DFT (PBE) run on KScNb2O6 [P4/mmm], at 20 GPa finished: DOS within ~0.2 eV of EF = 0.449 states/eV per atom
PBE0@PBE run on ordered Sn0.5Ge0.5O2 [Cmmm] finished: theoretical minimum direct band gap = 3.492 eV
r2SCAN meta-GGA run on Ag2PbGeO4 [P-3m1], at 4 GPa finished: DOS within ~0.2 eV of EF = 0.350 states/eV per atom
GFN1-xTB (tight binding) run on InGa2N3 [R3] finished: V/N = 14 A^3/atom
DFT (PBEsol) run on alumina [R-3] finished: lowest ω_opt(Γ) (< 0 if imaginary) = 277.3 cm-1, average high-frequency dielectric constant = 3.161; vs observed: Al2O3 (phase not stated): electronic permittivity 3.1 (square of refractive index)
DFT-LDA run on LuGa3 [Pm-3m] finished: DOS within ~0.2 eV of EF = 0.377 states/eV per atom
DFT-LDA run on L10 iron platinum, at 5 GPa finished: DOS within ~0.2 eV of EF = 0.712 states/eV per atom, mean Fermi speed = 4.703 10⁵ m/s, spin polarization around the Fermi energy = -28.96 %, highest spin moment of any atom = 2.808 Bohr magnetons; vs observed: FePt (P4/mmm): ordered moment 2.8 μB (for Fe, by neutron diffraction, on a bulk sample)
WC run on Be2ZnCd3Te6 [P1] (remark: doubtful: it includes the strain energy of another functional's geometry) finished: enthalpy of formation = -0.4 eV per atom
r2SCAN meta-GGA run on Cd2HgSTe2 [P3m1] finished: theoretical E_gap = 0.2 eV
vdW-DF2 run on mercurous sulfate [P2/c], -1% biaxial strain in the (001) plane finished: V/N = 18 A^3/atom; vs observed: unstrained Hg2SO4 (P2/c): volume 16.61 Å³/atom (diffraction)
MACE-MPA-0 (machine-learned potential) run on HfSnO4 [P-4m2], at 10 GPa finished: V/N = 11 A^3/atom
DFT-LDA run on Zr2S3Te [P3m1], +3% biaxial strain in the (0001) plane finished: DOS within ~0.2 eV of EF = 0.389 states/eV per atom
DFT (PBEsol) run on ruthenium [Im-3m] finished: DOS at the Fermi level = 1.951 states/eV per atom
DFT (PBEsol) run on KCd4P3 [R-3m], -1.5% biaxial strain in the (0001) plane finished: lowest ω_opt(Γ) (< 0 if imaginary) = 43.04 cm-1
r²SCAN+D3(BJ) run on Ga3Se2S, sheet finished: theoretical E_gap = 2.6 eV
HSEsol run on In2Ga2PSbAs2 [C2], at 6 GPa finished: theoretical minimum direct band gap = 1.038 eV